Computed values

vdW-DF-cx predicts that scheelite gadolinium lithium fluoride has a shear modulus of a randomly oriented polycrystal of 29.4 GPa, a polycrystalline elastic modulus E of 78.4 GPa, a Poisson's ratio (polycrystalline average) of 0.333, an elastic stiffness coefficient c11 of 110 GPa, an elastic stiffness coefficient c12 of 52.5 GPa and an elastic stiffness coefficient c13 of 59.3 GPa. When Bi (R-3m) is measured, the bulk modulus is 34.2 GPa (at 4.2 K, from ultrasonic wave velocities, on a single crystal). HSE06+D3, Reuss's bound, as under hydrostatic pressure predicts that rhombohedral elemental bismuth has a compression modulus of 45 GPa. PBE0 gives rhombohedral perovskite praseodymium orthoaluminate a compression modulus of 205 GPa. HSE06+D3 gives trithorium tetranitride (R-3m) a computed direct band gap of 2.80 eV.